First-principles data

DFT-PBEsol run on nickel(II) oxide in R-3m, #166 finished: V/N = 8.8 Å^3/atom; vs experimental value: NiO (Fm-3m): volume = 9.12 Å³/atom (diffraction)
DFT-PBE run on t-zirconium dioxide finished: V/N = 11.5 Å^3/atom; vs experimental value: volume = 11.13 Å³/atom (diffraction)
PET-OMat-S (machine-learned potential) run on Ag2CuSn in Pmm2, +0.5% uniaxial strain along [001] finished: V/N = 17.9 Å^3/atom
PET-OMat-S (machine-learned potential) run on chalcopyrite ZnGeAs2 in I-42d finished: V/N = 23.6 Å^3/atom; vs experimental value: volume = 22.40 Å³/atom (diffraction)
DFT-r2SCAN run on TaTiN2 in P4/mmm finished: V/N = 10.2 Å^3/atom
DFT-PBEsol run on Si5CGe4 in R3m, #160, -2% uniaxial strain along [0001] finished: V/N = 18.8 Å^3/atom
DFT-PBEsol run on B2 RuV in Pm-3m, #221 finished: V/N = 13.1 Å^3/atom; vs experimental value: volume = 13.37 Å³/atom (diffraction)
DFT (LDA) run on Si2GeSn in P-4m2, +2% biaxial strain in the (001) plane finished: V/N = 24.0 Å^3/atom
DFT (LDA) run on SnGeO2 in Cm, #8 finished: V/N = 15.5 Å^3/atom
DFT (LDA) run on HfSi2O6 in C222, #21 finished: V/N = 16.7 Å^3/atom
PET-OMat-S (machine-learned potential) run on MoZrC2 in P63mc, at 6 GPa finished: V/N = 13.6 Å^3/atom
DFT-PBE run on WNbO5 in I4mm, #107, at 6 GPa finished: V/N = 17.8 Å^3/atom
PBE+D3(BJ) run on AsSbSTe2 in R3m, #160 finished: V/N = 26.3 Å^3/atom
DFT-PBEsol run on MnTh2N3 in C2/m, #12 finished: V/N = 13.9 Å^3/atom
DFT-PBEsol run on NiCoRu2Si8 in Cm, #8 finished: V/N = 13.5 Å^3/atom
DFT (LDA) run on ScAlAs2 in P3m1 finished: V/N = 24.7 Å^3/atom